DFT results

PBE run on tetragonal tungsten silicide [I4/mmm], vanadium on the W site, doped with 11.1% vanadium finished: lattice constant a = 3.222 Å, lattice constant c = 7.873 Å, mean distance from the doped site to its 10 nearest neighbours = 2.600 Å, change in volume per atom = -0.605 %
PBE+D3(BJ) run on hexagonal ordered In0.5Ga0.5S0.5Se0.5 [P-6m2] finished: lattice constant a = 3.809 Å, lattice constant c = 16.12 Å
LDA run on Cd2STe [P3m1] finished: lattice constant a = 4.303 Å, lattice constant c = 7.081 Å, density = 5.624 g/cm³, mean distance to the nearest neighbour = 2.573 Å, shortest distance between two atoms = 2.495 Å
PBEsol run on orthorhombic TaVO5 [Pnma], Mo_Ta, on 1 of 4 sublattice sites finished: lattice constant a = 11.89 Å, lattice constant b = 5.529 Å, lattice constant c = 6.954 Å, mean distance from the doped site to its 6 nearest neighbours = 1.920 Å, change in volume per atom = -1.151 %
PBEsol run on wurtzite CdTe [P63mc], Mn substituting for Cd, under +1.6% of biaxial strain in the (0001) plane, 25% Mn finished: lattice constant a = 4.642 Å, lattice constant c = 7.293 Å, mean distance from the doped site to its 4 nearest neighbours = 2.747 Å, change in volume per atom = -2.201 %
PBEsol run on monoclinic ordered Ga0.6Al0.4As [Cm] finished: lattice constant a = 13.34 Å, lattice constant b = 4.028 Å, lattice constant c = 9.848 Å, density = 4.603 g/cm³, mean distance to the nearest neighbour = 2.461 Å, β of the conventional cell = 119.6 °
PBEsol run on monoclinic PbCd4S5 [C2/m] finished: lattice constant a = 12.87 Å, lattice constant b = 3.893 Å, lattice constant c = 9.523 Å
PBE run on tetragonal Pb3SnSeTe3 [P4/mmm], Bi_Pb (next to 1 Se and 5 Te), on 1 of 12 sublattice sites finished: lattice constant a = 4.563 Å, lattice constant c = 12.84 Å, mean distance from the doped site to its 6 nearest neighbours = 3.169 Å, change in volume per atom = 0.130 %
PBEsol run on rhombohedral InBP2 [R3m] finished: lattice constant a = 3.628 Å, lattice constant c = 18.80 Å, density = 4.361 g/cm³, mean distance to the nearest neighbour = 2.118 Å, shortest distance between two atoms = 1.934 Å
PBE run on HfZrS3O [Amm2], N substituting for O, 1 in 4 finished: lattice constant a = 3.567 Å, lattice constant b = 8.677 Å, lattice constant c = 7.690 Å, mean distance from the doped site to its 3 nearest neighbours = 2.053 Å, change in volume per atom = 0.353 %
rev-vdW-DF2 run on orthorhombic ordered GeS0.5Se0.5 [Pmc2_1] finished: lattice constant a = 3.787 Å, lattice constant b = 4.357 Å, lattice constant c = 10.82 Å, density = 4.767 g/cm³, mean distance to the nearest neighbour = 2.486 Å, mean spacing of the layers = 5.411 Å
PBEsol run on monoclinic Ge2BiSbTe5 [Cm] finished: lattice constant a = 13.42 Å, lattice constant b = 6.066 Å, lattice constant c = 9.503 Å
PBE+D3(BJ) run on trigonal ordered SnS1.5Se0.5 [P3m1], Te_S (site 3 of 3), on 1 of 12 sublattice sites finished: lattice constant a = 3.735 Å, lattice constant c = 11.81 Å, mean distance from the doped site to its 3 nearest neighbours = 2.864 Å, change in volume per atom = 2.457 %
PBEsol run on orthorhombic MnNbO4 [Cmmm], Ru_Nb, on 1 of 6 sublattice sites finished: lattice constant a = 6.435 Å, lattice constant b = 6.653 Å, lattice constant c = 2.917 Å, mean distance from the doped site to its 6 nearest neighbours = 2.029 Å, change in volume per atom = -5.229 %
PBE+D3(BJ) run on β-gallium monotelluride finished: lattice constant a = 4.084 Å, lattice constant c = 16.64 Å, density = 5.454 g/cm³, mean distance to the nearest neighbour = 2.563 Å, mean spacing of the layers = 8.320 Å; vs measured: a = 4.02, c = 16.71 Å (hexagonal, layered); GaTe (monoclinic, C2/m): density = 5.44 g/cm³
PBE run on zinc-blende GaAs [F-43m], Cd substituting for Ga, 1 in 16 finished: lattice constant a = 5.788 Å, mean distance from the doped site to its 4 nearest neighbours = 2.609 Å, change in volume per atom = 1.070 %
r2SCAN run on orthorhombic manganese sulphate (MnSO4) [Cmcm] finished: lattice constant a = 5.280 Å, lattice constant b = 8.050 Å, density = 3.480 g/cm³, mean distance to the nearest neighbour = 1.577 Å, mean distance from S to its 4 nearest neighbours = 1.477 Å; vs measured: a = 5.267, b = 8.046, c = 6.848 Å (diffraction, on the paper's own axes), density = 3.46 g/cm³ (α, X-ray density, from lattice constants)
PBE+D3(BJ) run on Ta2ZnS4 [P-3m1], Cd substituting for Zn, 1 in 4 finished: lattice constant a = 3.360 Å, lattice constant c = 12.27 Å, mean distance from the doped site to its 6 nearest neighbours = 2.607 Å, change in volume per atom = 1.677 %
PBEsol run on tetragonal TaRu2Al [P4/mmm], Pt_Ru, on 1 of 16 sublattice sites finished: lattice constant a = 3.082 Å, lattice constant c = 6.066 Å, mean distance from the doped site to its 14 nearest neighbours = 2.853 Å, change in volume per atom = 0.343 %
r2SCAN run on trigonal kalsilite (KAlSiO4), Ba_K, doped with 25% barium finished: lattice constant a = 5.167 Å, lattice constant c = 8.705 Å, mean distance from the doped site to its 9 nearest neighbours = 2.951 Å, change in volume per atom = -0.203 %
r2SCAN run on A-lanthanum(III) oxide, Sr_La, on 1 of 12 sublattice sites finished: lattice constant a = 3.943 Å, lattice constant c = 6.108 Å, mean distance from the doped site to its 7 nearest neighbours = 2.626 Å, change in volume per atom = 0.390 %
PBE run on rhombohedral Au5Bi [R32] finished: lattice constant a = 5.480 Å, lattice constant c = 13.89 Å, density = 16.46 g/cm³, mean distance to the nearest neighbour = 2.906 Å, mean distance from Au to its 12 nearest neighbours = 3.058 Å
PBEsol run on rhombohedral ordered Cd0.5Zn0.5SnO3 [R3] finished: lattice constant a = 5.415 Å, lattice constant c = 14.41 Å, density = 6.957 g/cm³, mean distance to the nearest neighbour = 2.065 Å, mean distance from Sn to its 6 nearest neighbours = 2.092 Å
PBEsol run on Ag9In2Sn [P-3m1], Hg substituting for In, 16.7% Hg finished: lattice constant a = 5.861 Å, lattice constant c = 7.201 Å, mean distance from the doped site to its 12 nearest neighbours = 2.937 Å, change in volume per atom = -0.174 %